Computed values

Q: What does r2SCAN+U give for monoclinic Ca2VTcO6 (#14)?
A: The V/N is 11.2 Å3/atom.

Task: estimate the DFT (PBE) result for tetragonal Y2Pt2Bi (#127).
Answer: V/N 23.1 Å3/atom

Experiment gives K2AgAs (C2221) a volume of 29.86 Å³/atom (diffraction).
Q: What does r2SCAN+rVV10 give for K2AgAs (Cmcm)?
A: The V/N is 29.0 Å3/atom.

Task: estimate the r2SCAN+rVV10 result for K2ScTe2F (P63/mmc).
Answer: V/N 28.1 Å3/atom

Task: estimate the r2SCAN+U result for monoclinic LiVSiO5 (#5).
Answer: V/N 11.8 Å3/atom

Task: estimate the r2SCAN meta-GGA result for tetragonal Sr2Co2NiSi5 (#99).
Answer: V/N 16.7 Å3/atom

Q: What does r2SCAN+rVV10 give for hexagonal tungsten(III) fluoride (WF3) (#193) (spin polarization neglected)?
A: The V/N is 13.0 Å3/atom.

Task: estimate the r2SCAN meta-GGA result for TbRh2Pd2Cd3 (Pn-3m).
Answer: V/N 17.4 Å3/atom

In experiments on CaBr2 (Pnnm), the volume is 32.74 Å³/atom (diffraction).
Task: estimate the DFT (PBE) result for orthorhombic calcium dibromide.
Answer: V/N 34.2 Å3/atom

Q: What does r2SCAN meta-GGA give for orthorhombic YNiTl (#62)?
A: The V/N is 20.6 Å3/atom.

Task: estimate the r2SCAN+rVV10 result for monoclinic C3Se2Cl4 (#11).
Answer: V/N 21.1 Å3/atom

Q: What does r2SCAN+U give for rhombohedral LaAc3Fe4O12 (#155)?
A: The V/N is 12.6 Å3/atom.

Measurements on KSnAs (P63mc) find a volume of 31.21 Å³/atom (diffraction).
Q: What does DFT (PBE) give for hexagonal KSnAs (#186)?
A: The V/N is 32.7 Å3/atom.

Q: What does r2SCAN meta-GGA give for tetragonal CaCoN (#123)?
A: The V/N is 15.0 Å3/atom.

Task: estimate the HSE06 hybrid DFT result for monoclinic TlAuI2 (#12).
Answer: V/N 45.5 Å3/atom

Measurements on TcCl3 (C2/m) find a volume of 21.35 Å³/atom (100 K, diffraction).
Q: What does r2SCAN+rVV10 give for TcCl3 (C2/m)?
A: The V/N is 21.3 Å3/atom.